Computed values

According to DFT (PBE), MnWC2 (No. 38) has a calculated band gap of 0.00 eV.
At the GW (G0W0 from PBE) level, LiAlTe2 (No. 160) shows a calculated band gap of 1.59 eV.
At the DFT (PBEsol) level, VHfCN (No. 123) (remark: without LO-TO splitting) shows a highest-frequency Γ mode without LO–TO splitting of 650 cm-1.
Experimentally, MnNi2Ge (Fm-3m) has a = 5.822 Å (L2_1 Heusler, cubic, 300 K, x-ray diffraction). At the DFT (PBEsol) level, Heusler MnNi2Ge (No. 225) shows a calculated density of 8.702 g/cc, an average nearest-neighbour interatomic distance of 2.476 Å, a unit-cell parameter a of 5.718 Å and a ⟨dNN⟩ (Ni site, 8-fold coordination) of 2.476 Å.
According to PET-OMat-S (machine-learned potential), CoTi2P2Cl2 (No. 8) (remark: without LO-TO splitting) has a highest-frequency Γ mode without LO–TO splitting of 385 cm-1.
At the r2SCAN meta-GGA level, NiAl5 (No. 12) shows a DOS within ~0.2 eV of EF of 0.358 states/eV per atom.
According to PET-OMAD-S (machine-learned potential), Zr3Ta2 (No. 156) has a formation energy from the elements of 0.17 eV/atom.
According to SevenNet-0+D3(BJ) (machine-learned potential), orthorhombic Ca2Si (Pnma) has a mean atomic volume of 26.3 A^3/atom.
According to DFT (PBE), Hg2SeTe (P3m1) (on the lattice of Cd2SeTe) (remark: doubtful) has a GH of 11.06 GPa, a Young's modulus (Voigt–Reuss–Hill average) of 30.54 GPa, an elastic modulus C11 of 57.22 GPa, an elastic modulus C12 of 39.22 GPa, an elastic modulus C13 of 29.48 GPa and an elastic modulus C33 of 71.56 GPa.
At the DFT-LDA level, VNb2GeSi5 (No. 107) (under 6 GPa) shows a DOS within ~0.2 eV of EF of 0.333 states/eV per atom.
At the DFT (PBEsol) level, TaW2CN2 (No. 38) (remark: doubtful: it includes the strain energy of another functional's geometry) shows a formation energy from the elements of -0.80 eV/atom.
At the DFT (PBE) level, AgCo2 (No. 164) (lattice fixed to that of RhCo2) shows a frequency of the lowest Γ-point optical mode (negative values denote imaginary frequencies) of 85.74 cm-1.
At the PBE+U level, EuAg2O2 (I41/amd) shows a unit-cell parameter a of 5.710 Å and a lattice parameter c of 10.60 Å.
At the DFT (PBEsol) level, Ga3AlP3As (No. 160) shows a unit-cell parameter a of 3.887 Å, a lattice parameter c of 38.11 Å, a calculated density of 4.035 g/cc, an average nearest-neighbour interatomic distance of 2.367 Å, a shortest As–neighbor distance in the first coordination shell of 2.411 Å and a maximum first-shell bond length around arsenic of 2.446 Å.
At the LAK level, TaVN2 (No. 156) (under 4.5 GPa) shows a DOS within ~0.2 eV of EF of 0.269 states/eV per atom and a mean Fermi velocity ⟨vF⟩ of 3.205 10⁵ m/s.
According to DFT (PBEsol), Ti2Si3C5 (No. 156) (uniaxial [0001] strain of +0.5%) (remark: doubtful) has a static dielectric constant of 18.2.